DFT results

| compound | space group | theory | result | measured |
|---|---|---|---|---|
| calcium beryllium fluoride CaBeF$_4$ | I4$_1$/a | r²SCAN | volume 10.8 Å³ per atom | - |
| Ca2Mg(BO3)2 | R-3m | r²SCAN | net magnetic moment 0.00 μB per atom | - |
| CaHISe | Ima2 | r²SCAN, Reuss's bound at 300 K | Reuss bulk modulus at 300 K by r2SCAN 11.4 GPa | - |
| Na-Ba-Bi compound NaBa$_2$Bi$_3$ | I4mm | r²SCAN+rVV10 | density 7.14 g/cm³; energy above competing phases 125 meV/atom; cohesive energy 2.98 eV/atom; states at Fermi level 0.48 per eV per atom | - |
| silver tungsten selenide Ag$_2$WSe$_4$ | I$\bar{4}$2m | r²SCAN | mean electron effective mass 1.55 electron masses | - |
| bismuth tantalum oxide BiTaO$_4$ | P2/c | HSE06 | computed least direct gap 3.98 eV | BiTaO4 (P-1): band gap 3.06 eV (powder, UV-vis diffuse reflectance) |
| Ni2InSn3 | Fmm2 | r²SCAN | width of the hyperbolic range of photon energy 0.00 eV; chroma C* 4; lightness L* 81; redness a* 4; yellowness b* 1; least plasma energy over polarisations 5.12 eV | - |
| NaSiC2 | P-3m1 | r²SCAN | net magnetic moment 0.00 μB per atom | - |
| Tc-Os compound Tc$_2$Os | P6$_3$/mmc | r²SCAN | volume 14.1 Å³ per atom | - |
| barium calcium silicide BaCaSi | Pnma | r²SCAN, of the electrons alone, at long wavelengths | refractive index 3.760; birefringence 0.182 | - |
| beta-ITe | - | r²SCAN+rVV10 with independent particles and G0W0's gap | electronic permittivity by independent particles 11.43; spread of the onset of absorption between polarisations 0.10 eV; limiting solar efficiency of a film 500 nm thick 19.8 % | ITe (α, P-1): electronic permittivity 12 |
| KSbTe$_2$ | P6$_3$/mmc | r²SCAN+rVV10 | volume 35.1 Å³ per atom | - |